First-principles data

Within rMS-RPBEl, Ti4Ru2NiAl9 in P4mm (+1% uniaxial strain along [001]) is found to have a DOS within ~0.4 eV of E_F of 0.661 states/eV per atom.
CaAgZnSi2 in F222 (F222 order) was studied in HSE06, where its DOS within ~0.4 eV of E_F equals 0.172 states/eV per atom.
Sc6As4TeS in C2/m was studied in HSE06, where its DOS within ~0.4 eV of E_F equals 0.282 states/eV per atom.
Within PBEsol, Ba3Bi2N7 in I4/mmm (on the lattice of Ba3Bi2O7) is found to have a DOS within ~0.4 eV of E_F of 1.051 states/eV per atom.
Ti2W2CoPt3Si8 in C2/m was studied in GAM, where its DOS within ~0.4 eV of E_F equals 0.466 states/eV per atom.
Within MS-B86bl, Ta3Ti3WIr5 in Cmm2 (at 10 GPa) is found to have a DOS within ~0.4 eV of E_F of 0.608 states/eV per atom.
Within optB88-vdW, SnZn5Se3TeS2 in Cm is found to have a DOS within ~0.4 eV of E_F of 0.148 states/eV per atom.
Within rVV10, Cr2OTeCl2 in Pmmn (at 1 GPa) is found to have a DOS within ~0.4 eV of E_F of 0.486 states/eV per atom, a spin polarization near the Fermi level of 85.36 % and a largest local spin magnetic moment μ_spin of 2.972 μ_B.
Within PBEsol, Na2Fe2OSe2 in I4/mmm (spins parallel) is found to have a DOS within ~0.4 eV of E_F of 0.603 states/eV per atom, a spin polarization near the Fermi level of -38.98 % and a largest local spin magnetic moment μ_spin of 3.250 μ_B. Experiment gives Na2Fe2OSe2 (I4/mmm) an ordered moment of 3 μB (powder, for Fe, 57Fe Mössbauer hyperfine field extrapolated to 0 K).
CoAuAg4Sn6 in P-3m1 was studied in HSE06, where its DOS within ~0.4 eV of E_F equals 0.340 states/eV per atom.
Within r2SCAN+D3(BJ)-ATM, C10H12Cl2AgN4O2 in P-1 (at 3 GPa) (remark: doubtful: the average over energy may be far from the value at the Fermi level itself, and can even change the other way) is found to have a DOS within ~0.4 eV of E_F of 0.087 states/eV per atom.
VTi2Si3C6 in P3m1 (at 2 GPa) was studied in HSE06, where its DOS within ~0.4 eV of E_F equals 0.179 states/eV per atom.
Within rVV10, C14H10N4S4 in P-1 (at 1 GPa) is found to have a DOS within ~0.4 eV of E_F of 0.149 states/eV per atom.
Within PBEsol, Sr3Sc2Cr2As2O5 in I4/mmm (on the lattice of Ba3Sc2Cr2As2O5) is found to have a DOS within ~0.4 eV of E_F of 0.286 states/eV per atom and a largest local spin magnetic moment μ_spin of 2.688 μ_B.
W7Co6 in R-3m (-2.4% biaxial strain in the (10-10) plane) was studied in PBEsol, where its DOS within ~0.4 eV of E_F equals 0.848 states/eV per atom, its elastic strain energy equals 25.67 meV per atom and its direction-averaged in-plane stress σ_ip (positive for tension) equals -14.68 GPa.
YMn2C2 in I4/mmm (no spin) was studied in TASK, where its DOS within ~0.4 eV of E_F equals 0.830 states/eV per atom.
SnCd5S3Te3 in Cm was studied in LDA, where its DOS within ~0.4 eV of E_F equals 0.180 states/eV per atom.
Within optPBE-vdW, Co2Pd5Ni5 in C2/m is found to have a DOS within ~0.4 eV of E_F of 1.336 states/eV per atom, a spin polarization near the Fermi level of -59.69 % and a largest local spin magnetic moment μ_spin of 1.882 μ_B.
Within SCAN+rVV10, Nb6PdGa in P3 is found to have a DOS within ~0.4 eV of E_F of 0.956 states/eV per atom.
OsCo5Ga6 in Immm was studied in r2SCAN, where its DOS within ~0.4 eV of E_F equals 0.404 states/eV per atom.
Within HISS, Pt2NiAgCo8 in P2/m (-1% uniaxial strain along [010]) is found to have a DOS within ~0.4 eV of E_F of 0.217 states/eV per atom, a spin polarization near the Fermi level of -28.57 % and a largest local spin magnetic moment μ_spin of 2.370 μ_B.
Within BLYP, UWB4 in Cmmm (+3% biaxial strain in the (001) plane) is found to have a DOS within ~0.4 eV of E_F of 0.907 states/eV per atom and a spin polarization near the Fermi level of 17.12 %.
Within PBEsol, YMnFeSi2 in F222 is found to have a DOS within ~0.4 eV of E_F of 0.750 states/eV per atom, a spin polarization near the Fermi level of -36.08 % and a largest local spin magnetic moment μ_spin of 1.833 μ_B.
Within r2SCAN+D3(BJ), TiSn3TeS7 in Pm is found to have a DOS within ~0.4 eV of E_F of 0.147 states/eV per atom.